{"compound": "(11-20) trigonal In₂AlP₂As surface", "space_group": "P3m1, #156", "system": "thickness t = 6.1 Å", "method": "HSEsol", "computed band-gap energy [eV]": 1.1}
{"compound": "NiGe", "system": "(001) thin film, around 12 angstroms thick, outermost germanium swapped out for silicon", "method": "DFT-LDA", "E_vac − E_F [eV]": 4.6}
{"compound": "sederholmite (NiSe)", "system": "(10-10) slab, thickness t = 12.6 Å", "method": "BLYP", "N(E) within ~0.2 eV of E_F [states/eV per atom]": 0.890}
{"compound": "α-PtO₂", "space_group": "P-3m1, #164", "system": "free-standing 2D crystal, 2 monolayers", "method": "vdW-DF-C09", "computed band-gap energy [eV]": 1.5, "measured": "PtO2 (P-3m1): band gap 1.3 eV (film, optical)"}